DFT results

With G0W0 with the Bethe-Salpeter equation (from r2SCAN), we obtain for TiSn3O8 (space group #13) a theoretical optical gap by G0W0 and the Bethe-Salpeter equation of 3.82 eV, an energy of the lowest direct exciton by G0W0 and the Bethe-Salpeter equation of 3.82 eV and a theoretical binding energy of the exciton that the optical gap counts of 0.43 eV.

Calculations on the He interstitial (He_i) in Ta4GaC2 (space group #63) with r²SCAN yield a binding energy of one added He atom of -4.16 eV, a volume that one added He atom takes up of 7.7 Å³ and a change of the cell's net moment with one He atom added of 0.00 μB.

Calculations on Tm2ZrNi2 (space group P-1) with r²SCAN yield a shear modulus of 20 GPa and a Young's modulus of 55 GPa.

With HSE, we obtain for MoPoO5 (space group #2) a theoretical band gap of 3.71 eV.

With r²SCAN, we obtain for the (101) facet of BaSr2BiBr3 (space group #123) a surface energy of 0.38 J/m².

Calculations on Th2NS (space group #166) with r²SCAN yield a bulk modulus of 141 GPa.

Calculations on Mg3(SO4)2(SeO4) (space group #141) with HSEsol yield a theoretical band gap of 6.28 eV.

Calculations on Zr3Ni2Si3 (space group #63) with r²SCAN yield a shear modulus of 100 GPa and a Young's modulus of 250 GPa.

Calculations on fergusonite LaNbO4 (space group C2/c) with HSE yield a theoretical least direct gap of 5.42 eV. As measured, it has a band gap of 4.35 eV (monoclinic fergusonite, powder, UV-vis diffuse reflectance).

Calculations on the (010) facet of AgMgGaTe3 (space group #8) with r2SCAN+rVV10 yield an ionization potential of 5.40 eV.

Calculations on LiMg3V3O7 (space group #146) with r²SCAN yield a shear modulus of 122 GPa and a Young's modulus of 296 GPa.

Calculations on NaRh2Al (space group #225) with r²SCAN yield a shear modulus of 61 GPa and a Young's modulus of 160 GPa.

Calculations on the (211) facet of MgNiIn (space group #216) (no spin) with r²SCAN yield a surface energy of 1.13 J/m².

With r²SCAN, we obtain for ordered Zr2W0.5Mo0.5CN (space group #51) a volume of 13.3 Å³ per atom.

Calculations on Ba2Sc2O5 (space group #57) with r²SCAN yield a net magnetic moment of 0.00 μB per atom.

With r2SCAN0, we obtain for NdTaO4 (space group C2/c) a density of 8.22 g/cm³ and an energy above competing phases of -65 meV/atom.

With HSEsol, we obtain for In18RuMoReO36 (space group #143) (remark: the magnetic order is undecided) a largest atomic moment of 1.67 μB and a magnetisation of 0.05 T.

With HSE06+D3, we obtain for bismuth(III) sulfide (Bi2S3) (space group #62) a volume of 23.6 Å³ per atom. In experiments on it, the volume is 25.36 Å³/atom (diffraction).

With r²SCAN, we obtain for Zr26N27 (space group #225) a density of 7.05 g/cm³, an energy above competing phases of 8 meV/atom, a cohesive energy of 7.16 eV/atom and a states at Fermi level of 0.27 per eV per atom.

With HSE, we obtain for KBa3Sn2TaO10 (space group #107) a theoretical least direct gap of 3.35 eV.

With r²SCAN, we obtain for NbMo3B5 (space group #63) a bulk modulus of 317 GPa.

Calculations on CaIrZn3 (space group #129) with r²SCAN yield a formation energy of -0.36 eV per atom.

Calculations on Ca3C16IBr (space group #160) with r2SCAN+rVV10 yield a bulk modulus of 93 GPa.

With r2SCAN+rVV10, against HSE06's band edges, we obtain for the Cl interstitial (Cl_i) in Al2Si4O10(O2) (space group #2) a defect's deepest level, from the nearer band edge of 2.00 eV, a defect's donor level, below the conduction-band bottom of 4.93 eV and a defect's acceptor level, above the valence-band top of 2.00 eV.

Calculations on LiNiF6 (space group #148) with r2SCAN+U+rVV10 yield a bulk modulus of 44 GPa.

With r²SCAN, we obtain for CdGa32Al3N36 (space group #156) a formation energy of -0.68 eV per atom.

Calculations on LiGdHg22Cd8S32 (space group P-42m) with r²SCAN yield a bulk modulus of 56 GPa.

Calculations on the (001) facet of W5Ge (space group #129) with r²SCAN yield a surface energy of 1.21 J/m².

Calculations on a neutral Cu monovacancy (VCu) in Mg2RhCuSb2 (space group #115) with r²SCAN yield a change of the net moment by a vacancy of 0.00 μB.

Calculations on the (113) surface of ScGa3Al2 (space group P4/mmm) with r²SCAN yield a surface energy of 0.84 J/m².

With r2SCAN+rVV10, we obtain for AgHgCdTe3 (space group #12) a volume of 32.0 Å³ per atom.

With r²SCAN, we obtain for SnIrO4 (space group #65) a density of 9.04 g/cm³, an energy above competing phases of 94 meV/atom, a cohesive energy of 4.94 eV/atom and a states at Fermi level of 0.14 per eV per atom.